Compound  Space group  System  observed  Functional  Remark  Result
BaPbTi$_{2}$O$_{6}$  No. 38  -  -  SCAN  -  theoretical bandgap energy 2.67 eV
In$_{2}$Ga$_{2}$AsSb$_{3}$  No. 160  -  -  MACE-MPA-0 (machine-learned potential)  -  E$_{f}$ -0.16 eV/atom
CdZnGa$_{4}$O$_{8}$  No. 12  -1% (001) biaxial strain  -  PBE  doubtful  reciprocal of the direction-averaged inverse hole effective mass 1.651 m₀
ZrSnSe$_{4}$  No. 164  -  -  r2SCAN+rVV10  -  E$_{f}$ -1.01 eV/atom
BaFe$_{2}$TiO$_{6}$  No. 146  -  -  HSE06  -  total magnetic moment per atom 0.00 μ_B/atom
V$_{2}$HfSi  No. 225  -  -  LDA  doubtful  average DOS within approximately ±0.2 eV of the Fermi level 0.983 states/eV per atom; mean Fermi velocity ⟨v$_{F}$⟩ 1.888 10⁵ m/s
α-Li$_{3}$AlH$_{6}$  -  +3% strain along [0001], no Poisson relaxation  -  AM05  -  m$_{e}$* 0.62 m₀
tausonite (SrTiO$_{3}$)  -  -  volume 11.91 Å³/atom (diffraction)  PET-OMAD-S (machine-learned potential)  -  atomic volume 11.8 Å^3/atom